Q: What does GGA-PBEsol give for Nd7Ba2P6 [R-3m, No. 166]?
A: The mass density is 5.52 g/cc, the decomposition energy (negative if stable) is 32 meV per atom and the Fermi-level density of states is 0.63 per eV per atom.

Q: What does r2SCAN+rVV10 give for ZrSn2Se4 [C2/m]?
A: The V/N is 31 Å³ per atom.

Task: estimate the r2SCAN+D4 result for GaGeSe [P-3m1, No. 164].
Answer: mass density 5.08 g/cc and decomposition energy (negative if stable) 9 meV per atom

Task: estimate the r2SCAN+U result for K4ZnMnV4O14 [P42/m].
Answer: mass density 2.91 g/cc and decomposition energy (negative if stable) 1 meV per atom

Task: estimate the r²SCAN result for Pd8O4BrCl7 [Pmm2, No. 25].
Answer: V/N 20 Å³ per atom

Q: What does r²SCAN give for Al2GaSI5 [P-1, No. 2]?
A: The V/N is 44 Å³ per atom.

Q: What does r2SCAN+rVV10 give for TiP2O7 (12-1) [P2_1/c, No. 14]?
A: The specific surface energy is 0.9 J m-2.

Task: estimate the r²SCAN result for ZrN [P6_3/mmc, No. 194].
Answer: minimum eigenvalue of the electron-phonon resistivity tensor ρe-ph at 300 K 25.24 uOhm cm, resistivity anisotropy ρ_max/ρ_min 1.73, phonon-limited resistivity at 77 K from the Ziman formula (r2SCAN) 2.30 uOhm cm, temperature coefficient of the phonon-limited resistivity at 300 K in r2SCAN 0.437 % per K, r2SCAN Drude scattering time τ at 300 K 12.1 fs and r2SCAN plasma frequency 3.70 eV
As measured, ZrN (Fm-3m) has a plasma energy of 8.08 eV (film, Drude-Lorentz fit to a published dielectric function).

Task: estimate the HSE result for BeZn2O3 [Imm2, No. 44].
Answer: V/N 10 Å³ per atom

Q: What does r²SCAN give for BeGa2O4 [I-42d]?
A: The magnetic moment is 0.0 μB per atom.

Q: What does r²SCAN give for W2YO6 [Pmc2_1, No. 26]?
A: The lowest plasma energy ħω_p over all polarisations is 0.41 eV, the second-largest principal plasma energy ħω_p as a fraction of the largest is 0.58, the solar absorptance αs (flat surface) is 40 %, the light transmittance τv of a layer of thickness 10 nm under daylight illumination is 71 %, the plasmonic quality factor −ε1/ε2 at 633 nm is 1.59 and the reflectance at 633 nm is 75 %.

Q: What does r2SCANh give for Sn5AlIr4ZrSc4Li5 [I-4, No. 82]?
A: The calculated SOC-corrected band gap is 1.05 eV, the mass density is 8.27 g/cc and the decomposition energy (negative if stable) is 37 meV per atom.